DFT results

| Formula | Symmetry | System | experimental value | Functional | Volume [Å³/atom] |
|---|---|---|---|---|---|
| orthorhombic magnesium palladium antimonide (MgPd2Sb) | Immm | - | - | MACE-MPA-0 (machine-learned potential) | 17.3 |
| rhombohedral InGeSbSe4 | R3m | - | - | rVV10 | 26.5 |
| trigonal zinc sulfide (ZnS) | P3m1 | +2.4% biaxial strain in the (0001) plane | unstrained ZnS (10-layer polytype, P63mc): volume 19.76 Å³/atom (diffraction) | SevenNet-l3i5 (machine-learned potential) | 20.9 |
| Nb5Mn | P4/mmm | - | - | r²SCAN+rVV10 | 16.6 |
| orthorhombic intermetallic TiNbWCu | Pmmm | - | - | MACE-MPA-0 (machine-learned potential) | 15.5 |
| W5GeSi4 | P4/mmm | - | - | PET-MAD-S 1.6 (machine-learned potential) | 14.2 |
| tetragonal intermetallic Sc2ZrTiCu8 | I4/mmm | - | - | HSE06 | 14.9 |
| zinc-blende cadmium sulfide | - | +1.5% uniaxial strain along [111] | unstrained CdS (F-43m): volume 24.81 Å³/atom (diffraction) | PET-OMAD-S (machine-learned potential) | 24.9 |
| tetragonal La2SbTe | P4/mmm | - | - | LDA | 32.6 |
| kesterite-type Cu2ZnGeTe4 | - | - | - | optPBE-vdW | 28.6 |
| TiVGe | P4/nmm | - | - | HSE06 | 14.8 |
| tetragonal palladium platinum silicide (Pd5Pt3Si4) | I-42m | - | - | MACE-MPA-0 (machine-learned potential) | 15.6 |
| Mo4ZnInC2 | P-6m2 | - | - | HSE06 | 13.7 |
| Ag2CuSiTe4 | I-42m | +3% uniaxial strain along [001] | - | r2SCAN | 28.8 |
| tetragonal cadmium mercury zinc telluride (CdHg2ZnTe4) | P-4m2 | -1% biaxial strain in the (110) plane | - | GAM | 36.9 |
| orthorhombic thallium niobium oxide (TlNbO4) | Pnc2 | - | - | SevenNet-l3i5 (machine-learned potential) | 13.4 |